First-principles data

tetragonal ordered Mg0.5Hg0.5S (P4/mmm) was studied in PET-OMat-S (machine-learned potential), where its formation energy equals -0.6 eV per atom.
Within GGA-PBEsol, monoclinic titanium oxide Ti3O5 (C2/m) (-1% biaxial strain parallel to (100)) (remark: doubtful) is found to have a density of states within about 0.4 eV of the Fermi level of 0.367 states/eV per atom.
trigonal C1 Ge1 Si2 (P3m1) was studied in rev-vdW-DF2, where its formation energy equals 0.4 eV per atom.
rocksalt SnTe (Fm-3m) (+1% biaxial strain parallel to (110)) was studied in GGA-PBEsol, where its volume equals 31 Å³ per atom. Experimentally, unstrained SnTe (Fm-3m) has a volume of 31.45 Å³/atom (diffraction).
monoclinic N1 Te3 Zn1 (C2/m) was studied in DFT-LDA, where its volume equals 23 Å³ per atom.
Within DFT-LDA, tetragonal Al4 As1 P1 Sb2 (P-42m) (remark: doubtful: it includes the strain energy of another functional's geometry) is found to have a formation energy of -0.3 eV per atom.
WNbS2Te2 (P-6m2) was studied in PBE+D3(BJ), where its volume equals 21 Å³ per atom.
Within rSCAN, AlVO4 (Cmmm) is found to have an electron effective mass of 0.94 electron masses.
Within GGA-PBE, tetragonal ordered Al0.5In0.5As (P4/mmm) is found to have a volume of 22 Å³ per atom.
Within GGA-PBEsol, monoclinic tin lanthanum tantalum oxide Sn2LaTaO6 (C2/m) is found to have a calculated band gap of 1.5 eV.
Within GGA-PBEsol, rhombohedral ordered Mg0.5Zn0.5O (R3m) is found to have a volume of 12 Å³ per atom.
Rb5Cl4I (P4/mmm) (at 0.5 GPa) was studied in r2SCANh, where its calculated smallest direct gap equals 5.143 eV.
Within GGA-PBE, monoclinic niobium tungsten oxide Nb3WO8 (P2/m) is found to have a volume of 12 Å³ per atom.
orthorhombic ordered Si0.75Ge0.25O2 (Cmmm) was studied in HSE06@PBE, where its calculated smallest direct gap equals 5.556 eV.
HfZrTi2O8 (Pmm2) (at 7.5 GPa) was studied in GGA-PBEsol, where its volume equals 10 Å³ per atom.
KBe2BO3F2 (R32) (at 20 GPa) was studied in DFT-LDA, where its hole mass (harmonic mean over directions) equals 1.852 m_e.